1. Mo3PdPt2Si3 [#156]: PBE density of electronic states g(E) within roughly 0.2 eV on either side of the Fermi level 0.558 states/eV per atom
2. K [#225]: PET-OMat-S (machine-learned potential) volume per atom 74 Å³/atom [experimental value: K (Im-3m): volume 72.23 Å³/atom (78 K, diffraction)]
3. Fe3CoMn3 [#8], (100)-plane biaxial strain: -0.5%: r2SCAN (remark: doubtful) volume per atom 10 Å³/atom
4. HfSiC2 [#160], P = 3 GPa: PBE lowest Γ-point phonon frequency excluding acoustic modes (imaginary reported as negative) 126.6 cm^-1
5. BaPbZr2O6 [P4/mmm], at 9 GPa: HSE06@PBE calculated Eg^dir 4.967 eV
6. CdIn2Se2Te2 [C2]: PBE minimum first-shell coordination distance d_min of Te 2.820 Å, longest center-to-vertex distance in the Te coordination polyhedron 2.856 Å
7. GdRu2Si2 [#139]: PBEsol volume per atom 16 Å³/atom
8. Co3NiSb12 [#148]: PBE maximum local spin moment 0.000 μB
9. rhombohedral Sb [#166], P = 1.5 GPa: PBEsol (remark: doubtful) density of electronic states g(E) within roughly 0.2 eV on either side of the Fermi level 0.111 states/eV per atom
10. Mg2CrMoO8 [#38]: HSE03 calculated bandgap energy 3.6 eV
11. LuMg3 [#221]: r2SCAN density of electronic states g(E) within roughly 0.2 eV on either side of the Fermi level 0.704 states/eV per atom, Fermi-surface average of vF 5.746 10⁵ m/s, arithmetic mean of the Voigt and Reuss shear moduli 14.17 GPa, Young's modulus (Voigt–Reuss–Hill average) 38.38 GPa, C11 44.42 GPa, C12 43.45 GPa
12. CoNiGeSi [#31], (001)-plane biaxial strain: -1.2%: PBE volume per atom 13 Å³/atom
13. PtMn3O7 [#11]: r2SCAN maximum local spin moment 3.520 μB
14. ordered Cs0.5K0.5Br [#164], (0001)-plane biaxial strain: +0.75%: PET-OMat-S (machine-learned potential) (remark: without LO-TO splitting) highest-frequency Γ mode without LO–TO splitting 114 cm^-1
15. ordered Ge0.1875Si0.8125 [#6], (001)-plane biaxial strain: -0.75%: GFN1-xTB (tight binding) (remark: doubtful: the gap is so narrow that the bands may be inverted) harmonic average of the effective mass of holes over crystal directions 0.297 m₀
16. α-NiS [P63/mmc], +1.2% biaxial strain in the (11-20) plane: PBEsol (remark: without LO-TO splitting) highest-frequency Γ mode without LO–TO splitting 285 cm^-1 [experimental value: unstrained NiS (R3m): highest zone-centre phonon 370 cm⁻¹ (Raman)]